First-principles data

SevenNet-0 (machine-learned potential) predicts that ZrGeO4 (zirconium germanate) [P21212, orthorhombic] has a G_Hill of 69.57 GPa and a VRH Young's modulus of 185.3 GPa.

PET-MAD-S 1.6 (machine-learned potential) gives ordered AlP0.2As0.8 [R3m, rhombohedral] a G_Hill of 41.13 GPa, a VRH Young's modulus of 103.2 GPa, a single-crystal elastic constant C11 of 133.4 GPa, a single-crystal elastic constant C12 of 42.86 GPa, a single-crystal elastic constant C13 of 34.12 GPa and a single-crystal elastic constant C33 of 142.5 GPa.

DFT-PBE predicts that OsSe2 (osmium diselenide) [Pnnm, orthorhombic] has a G_Hill of 92.35 GPa and a VRH Young's modulus of 228.0 GPa.

PET-MAD-S 1.6 (machine-learned potential) gives ScGaAl2N4 [Pm] a G_Hill of 88.24 GPa, a VRH Young's modulus of 227.8 GPa, a Poisson's ratio (Hill) of 0.291, a polycrystalline P-wave velocity of 8.635 km s⁻¹, a shear sound speed (polycrystalline) of 4.688 km s⁻¹ and an elastic Debye temperature θ_D of 687.6 K.

DFT-PBE gives cubic SrTaO3 a G_Hill of 85.56 GPa, a VRH Young's modulus of 222.2 GPa, a single-crystal elastic constant C11 of 370.0 GPa, a single-crystal elastic constant C12 of 90.13 GPa, a single-crystal elastic constant C44 of 60.87 GPa and a Poisson's ratio (Hill) of 0.298.

PET-OMat-S (machine-learned potential) predicts that intermetallic Ti2PtAl5 [P2, monoclinic] has a G_Hill of 37.56 GPa, a VRH Young's modulus of 102.0 GPa, a Poisson's ratio (Hill) of 0.358, a polycrystalline P-wave velocity of 5.536 km s⁻¹, a shear sound speed (polycrystalline) of 2.601 km s⁻¹ and an elastic Debye temperature θ_D of 346.5 K.

DFT-PBE gives ordered GaP0.5Sb0.5 [P-4m2, tetragonal] a G_Hill of 36.49 GPa, a VRH Young's modulus of 90.02 GPa, a single-crystal elastic constant C11 of 110.3 GPa, a single-crystal elastic constant C12 of 19.64 GPa, a single-crystal elastic constant C13 of 38.27 GPa and a single-crystal elastic constant C33 of 93.79 GPa.

DFT-PBEsol gives MgZnO2 [R-3m] a G_Hill of 85.97 GPa, a VRH Young's modulus of 221.3 GPa, a structural energy difference relative to the P-4m2 form of -15.37 meV/atom, a Poisson's ratio (Hill) of 0.287 and a polycrystalline P-wave velocity of 7.374 km s⁻¹.

PET-OMat-S (machine-learned potential) predicts that intermetallic Cd3In [Pm-3m, cubic] (with the lattice vectors of Ag3In) has a G_Hill of 25.77 GPa, a VRH Young's modulus of 72.62 GPa, a single-crystal elastic constant C11 of 174.3 GPa, a single-crystal elastic constant C12 of 112.2 GPa, a single-crystal elastic constant C44 of 22.76 GPa and a Poisson's ratio (Hill) of 0.409.

r2SCAN+D4 predicts that ZnF2 [Pbcn] has a G_Hill of 35.69 GPa, a VRH Young's modulus of 96.76 GPa, a Poisson's ratio (Hill) of 0.355, a polycrystalline P-wave velocity of 5.594 km s⁻¹, a shear sound speed (polycrystalline) of 2.649 km s⁻¹ and an elastic Debye temperature θ_D of 396.0 K. Experiment gives ZnF2 (rutile, P42/mnm) a shear modulus of 39.37 GPa (296 K, Hill average from single-crystal elastic constants, ultrasonic pulse), a Poisson's ratio of 0.334 (296 K, Hill average from single-crystal elastic constants, ultrasonic pulse), a longitudinal speed of sound of 5.737 km/s (298 K, Hill average of single-crystal constants, ultrasonic pulse), a transverse speed of sound of 2.818 km/s (298 K, Hill average of single-crystal constants, ultrasonic pulse) and a Debye temperature of 416.7 K (296 K, from elastic constants, from Hill average sound velocities at room temperature, ultrasonic pulse).

MACE-MPA-0 (machine-learned potential) predicts that intermetallic MnFe5Ni6 [P4/mmm, tetragonal] has a G_Hill of 84.24 GPa, a VRH Young's modulus of 215.2 GPa, a single-crystal elastic constant C11 of 280.4 GPa, a single-crystal elastic constant C12 of 56.65 GPa, a single-crystal elastic constant C13 of 125.5 GPa and a single-crystal elastic constant C33 of 290.5 GPa.

DFT-PBEsol gives the potassium palladium fluoride KPdF3 [Pm-3m, cubic] a G_Hill of 20.21 GPa, a VRH Young's modulus of 55.86 GPa, a single-crystal elastic constant C11 of 134.5 GPa, a single-crystal elastic constant C12 of 51.17 GPa, a single-crystal elastic constant C44 of 11.87 GPa and a Poisson's ratio (Hill) of 0.382.

WC predicts that ZnCd3Se4 [P-43m] has a G_Hill of 17.62 GPa, a VRH Young's modulus of 48.03 GPa, a single-crystal elastic constant C11 of 72.24 GPa, a single-crystal elastic constant C12 of 51.46 GPa and a single-crystal elastic constant C44 of 25.10 GPa.

MACE-MPA-0 (machine-learned potential) predicts that ordered W0.5Mo0.5N [Cc, monoclinic] (remark: doubtful) has a G_Hill of 223.5 GPa, a VRH Young's modulus of 575.0 GPa, a Poisson's ratio (Hill) of 0.287, a polycrystalline P-wave velocity of 7.618 km s⁻¹, a shear sound speed (polycrystalline) of 4.167 km s⁻¹ and an elastic Debye temperature θ_D of 643.6 K.

PET-OMat-S (machine-learned potential) gives K [Im-3m] a G_Hill of 1.68 GPa, a VRH Young's modulus of 4.41 GPa, a single-crystal elastic constant C11 of 5.25 GPa, a single-crystal elastic constant C12 of 3.30 GPa, a single-crystal elastic constant C44 of 2.41 GPa and a Poisson's ratio (Hill) of 0.314. In the lab, it shows a shear modulus of 1.3 GPa (bcc), a Young's modulus of 3.6 GPa (bcc), a C11 of 3.71 GPa (bcc, single crystal, 295 K, adiabatic), a C12 of 3.15 GPa (single crystal, 298 K), a C44 of 1.88 GPa (bcc, single crystal, 295 K, adiabatic) and a Poisson's ratio of 0.35 (bcc, polycrystal, derived from measured elastic moduli).

DFT (LDA) gives zinc-blende InSb [F-43m] a G_Hill of 21.33 GPa, a VRH Young's modulus of 55.47 GPa, a single-crystal elastic constant C11 of 65.16 GPa, a single-crystal elastic constant C12 of 36.76 GPa, a single-crystal elastic constant C44 of 28.03 GPa and a Poisson's ratio (Hill) of 0.300. When InSb (F-43m) is measured, the shear modulus is 22.1 GPa (isotropic average of measured elastic constants), the Young's modulus is 61.9 GPa (zincblende, isotropic polycrystal average), the C11 is 69.18 GPa (sphalerite, single crystal, extrapolated to 0 K), the C12 is 36.5 GPa (single crystal, 298 K, adiabatic), the C44 is 30.2 GPa (ZnS type, single crystal, adiabatic) and the Poisson's ratio is 0.27 (sphalerite).